With PET-OMat-S (machine-learned potential), we obtain for Ca3Ce3Sn2 (Pmmm) (remark: without LO-TO splitting) a top optical phonon of 202 cm⁻¹. Calculations on Au2BiS3 (P21/c) with PET-OMat-S (machine-learned potential) (remark: without LO-TO splitting) yield a top optical phonon of 355 cm⁻¹. With SevenNet-0 (machine-learned potential), we obtain for LaNbO6Sr2 (P4/mmm) (remark: without LO-TO splitting) a top optical phonon of 744 cm⁻¹. With MACE-MPA-0+D3(BJ) (machine-learned potential), we obtain for zirconium trisulfide (P2_1/m) (+2% biaxial strain in the (001) plane) (remark: without LO-TO splitting) a top optical phonon of 491 cm⁻¹. Experimentally, unstrained ZrS3 (P21/m) has a highest zone-centre phonon of 529 cm⁻¹ (298 K, Ag mode, Raman). With PBEsol, we obtain for Ba2ZrS4 (I4/mmm) (+1% biaxial strain in the (001) plane) (remark: without LO-TO splitting) a top optical phonon of 345 cm⁻¹. Calculations on PbZrO2Se (P4/mmm) with PBEsol (remark: without LO-TO splitting) yield a top optical phonon of 395 cm⁻¹. With MACE-MPA-0 (machine-learned potential), we obtain for Li2PbSn (P4/mmm) (+1.5% uniaxial strain along [110]) (remark: without LO-TO splitting) a top optical phonon of 271 cm⁻¹. With PBEsol, we obtain for Hf3N4Zr (Cmmm) (remark: without LO-TO splitting) a top optical phonon of 536 cm⁻¹. With r2SCAN, we obtain for TaW2 (P-3m1) (on the lattice of W2Mo) (remark: without LO-TO splitting) a top optical phonon of 206 cm⁻¹. With PBEsol, we obtain for Ba2NbO6Y (P4/mmm) (remark: without LO-TO splitting) a top optical phonon of 756 cm⁻¹. When Ba2NbO6Y (Fm-3m) is measured, the highest zone-centre phonon is 806 cm⁻¹ (powder, Raman). With SevenNet-l3i5 (machine-learned potential), we obtain for Ga2LaO6Sc (I-42m) (remark: without LO-TO splitting) a top optical phonon of 717 cm⁻¹. Calculations on AgCuIn4 (I422) with PBEsol (remark: without LO-TO splitting) yield a top optical phonon of 192 cm⁻¹.